DFT results

Al4 Hf2 Zr1 (space group I4/mmm, no. 139) by DFT-HSE06 -> calculated energy gap 0.00 eV
Al2 In1 P1 Sb2 (space group Cm, no. 8) by DFT-HSE06 -> calculated energy gap 1.19 eV
Al1 Ga2 P3 (space group Cm, no. 8) by PBE0@PBE -> calculated energy gap 2.85 eV
Co1 Fe3 Ni2 Pt2 (space group Pmmm, no. 47), -0.75% uniaxial strain along [100] by DFT-PBEsol -> calculated energy gap 0.00 eV
B1 Mg3 N3 (space group P4/mmm, no. 123), +1% uniaxial strain along [001] by evGW0@r2SCAN -> calculated energy gap 2.07 eV
bcc Ar (space group Im-3m, no. 229), at 6 GPa by HSE06+D3 -> calculated energy gap 11.04 eV; vs experiment: Ar (solid, Fm-3m) at ambient pressure: band gap = 14.16 eV
Ag2Te2S (space group C2/m), +1.5% uniaxial strain along [010] by DFT-PBEsol -> calculated energy gap 0.00 eV
Ag1 Al1 Ba2 (space group R3m, no. 160) by DFT-HSE06 -> calculated energy gap 0.00 eV
MoZrW2C4 (space group P2/m) by HISS -> calculated energy gap 0.00 eV
Au2 Be1 Se3 Si1 Te1 (space group P1, no. 1), on the lattice of BeAg2SiTeSe3 by DFT-r2SCAN -> calculated energy gap 1.23 eV
At2 Cl1 Lu1 (space group R3m, no. 160) by r2SCAN+rVV10 -> calculated energy gap 2.26 eV
Au1 Cu1 Pd2 Sn2 (space group P3m1, no. 156) by rMS-RPBEl -> calculated energy gap 0.00 eV
C3 Nb1 Ti3 (space group Cmcm, no. 63) by DFT-HSE06 -> calculated energy gap 0.00 eV
IrRhSi2 (space group P21/m), -0.5% biaxial strain in the (010) plane by SCAN -> calculated energy gap 0.00 eV
chalcopyrite AgAlS2 (space group I-42d, no. 122) by vdW-DF-cx -> calculated energy gap 2.03 eV; vs experiment: band gap = 3.19 eV (the energy of the direct band-edge exciton, at 300 K, by thermoreflectance spectroscopy, on a single crystal)
Cl5 Rb1 Zn2 (space group C2, no. 5) by M05-2X -> calculated energy gap 8.35 eV